HISS predicts that SrYZn2Ga2 [P-3m1] has a cell volume per atom of 22.6 Å³/atom.
DFT-r2SCAN gives LaFeCo2 [R-3m] a cell volume per atom of 18.4 Å³/atom.
DFT-r2SCAN gives Zr2AgGa [Fm-3m] a cell volume per atom of 19.4 Å³/atom.
OFR2 gives Al2Se2Te [I41md] a cell volume per atom of 28.1 Å³/atom.
DFT-PBEsol predicts that SnHf2SiO8 [Immm] has a cell volume per atom of 11.1 Å³/atom.
rSCAN gives TaVCN [P-3m1] a cell volume per atom of 10.1 Å³/atom.
DFT-r2SCAN gives Ta5NbTe6 [P-62m] a cell volume per atom of 21.4 Å³/atom.
DFT-PBEsol gives Au4AgSn3 [Pmm2] ([001] axis strained uniaxially by +1%) a cell volume per atom of 21.7 Å³/atom.
PET-MAD-S 1.6 (machine-learned potential) gives CaAuAl [P-62m] a cell volume per atom of 21.5 Å³/atom.
DFT-PBEsol gives Ba2V3O9 [P21] a cell volume per atom of 14.6 Å³/atom. As measured, Ba2V3O9 (P21) has a volume of 14.70 Å³/atom (diffraction).
DFT-PBEsol predicts that In5GaAsPSb4 [Cm] ([100] axis strained uniaxially by -0.5%) has a cell volume per atom of 30.8 Å³/atom.
r²SCAN+SOC predicts that In2Al2AsSb3 [P-4m2] has a cell volume per atom of 30.5 Å³/atom.
DFT-PBEsol gives Rb2PdClF2Br [Amm2] a cell volume per atom of 24.9 Å³/atom.
r²SCAN+SOC predicts that β-HfMo2O8 [C2/c] (+3% uniaxial strain along [100]) has a cell volume per atom of 12.9 Å³/atom.
WC gives AuBiS2 [R-3m] ((0001)-plane biaxial strain: -0.75%) a cell volume per atom of 28.4 Å³/atom.
rev-vdW-DF2 gives LaCoSi [I41md] a cell volume per atom of 19.9 Å³/atom.
DFT-r2SCAN predicts that Sc2InGaN4 [Cmmm] has a cell volume per atom of 11.3 Å³/atom.
rev-vdW-DF2 gives ReO3 [P4/mmm] a cell volume per atom of 13.2 Å³/atom. Experiment gives ReO3 (Pm-3m) a volume of 13.02 Å³/atom (diffraction).
PET-OMAD-S (machine-learned potential) gives SrPbCl4 [P4/mmm] a cell volume per atom of 27.6 Å³/atom.
mBEEF predicts that K2SrIn [P4/mmm] has a cell volume per atom of 51.6 Å³/atom.
DFT-PBEsol predicts that Fe2Co3Mn [P4mm] (remark: doubtful) has a cell volume per atom of 10.3 Å³/atom.
N12 predicts that RuAl3 [C2/c] has a cell volume per atom of 14.9 Å³/atom.
DFT-r2SCAN gives CdHgZn2Te4 [Cm] a cell volume per atom of 31.8 Å³/atom.
mBEEF gives BaMoRuAs2 [I-4m2] a cell volume per atom of 21.9 Å³/atom.
DFT-r2SCAN gives Cs2PtF6 [Fm-3m] a cell volume per atom of 20.3 Å³/atom.
SevenNet-0 (machine-learned potential) predicts that GaAsO4 [I-4] has a cell volume per atom of 16.9 Å³/atom. Experiment gives GaAsO4 (P3121) a volume of 13.61 Å³/atom (173 K, diffraction).
DFT-r2SCAN gives TaNi3 [Pm-3n] a cell volume per atom of 12.3 Å³/atom. In the lab, TaNi3 (Pmmn) shows a volume of 12.34 Å³/atom (diffraction).
DFT-HSE06 predicts that Cu2ZnSiS2Se2 [Fmm2] has a cell volume per atom of 19.8 Å³/atom.
MACE-MPA-0 (machine-learned potential) predicts that Sc5GaN6 [P2/m] has a cell volume per atom of 11.2 Å³/atom.
DFT-PBEsol predicts that TaGeSi [F222] has a cell volume per atom of 15.1 Å³/atom.
DFT-PBEsol gives Li2SnMg2Te4 [C2/m] a cell volume per atom of 29.4 Å³/atom.
SevenNet-0 (machine-learned potential) predicts that MoNiCu [P-6m2] has a cell volume per atom of 12.8 Å³/atom.